Calculated properties

* ordered Mg0.5Zn0.5O [#8], +1% biaxial strain parallel to (010): SevenNet-0 (machine-learned potential) V/N 12.4 Å^3/atom
* Ni3Pr2Ge2Si3 [#72]: GGA-PBE V/N 16.6 Å^3/atom
* Al6Ru2Rh [#12], external pressure of 15 GPa: TPSS V/N 15.3 Å^3/atom
* ZnCdSSe [#8]: GGA-PBEsol V/N 23.6 Å^3/atom
* L12 TiNi3 [Pm-3m]: LDA V/N 10.9 Å^3/atom [experiment: TiNi3 (P63/mmc): volume = 11.67 Å³/atom (diffraction)]
* zinc-blende silver chloride: LDA V/N 24.0 Å^3/atom [experiment: AgCl (Fm-3m): volume = 21.33 Å³/atom (diffraction)]
* YLaGeI2 [#160], +1% biaxial strain parallel to (0001): PET-OMAD-S+D3(BJ) (machine-learned potential) V/N 31.8 Å^3/atom
* InGaSb2 [P3m1]: GGA-PBEsol V/N 31.6 Å^3/atom
* CsRb [P4/mmm]: GGA-PBE V/N 103.3 Å^3/atom
* Ba2Sb [I4/mmm]: PET-MAD-S 1.6 (machine-learned potential) V/N 42.8 Å^3/atom
* Zr2GeSiO8 [#82], -1% biaxial strain parallel to (001): rigid-ion Morse (force field) V/N 10.1 Å^3/atom
* Sn2CSi5 [Cmm2], -1% uniaxial strain along [100]: WC V/N 20.4 Å^3/atom
* PbTiO3 (lead titanate) [#160], ε_[0001] = -1%, uniaxial: GGA-PBE V/N 12.8 Å^3/atom [experiment: unstrained PbTiO3 (P4mm): volume = 12.63 Å³/atom (diffraction)]
* Zr3Ge3N8 [#146]: GGA-PBEsol V/N 12.5 Å^3/atom
* TiHfSr2O6 [#123]: PET-OMat-S (machine-learned potential) V/N 13.2 Å^3/atom
* cubic double perovskite barium iron molybdate: SevenNet-0 (machine-learned potential) V/N 14.1 Å^3/atom [experiment: volume = 13.13 Å³/atom (diffraction)]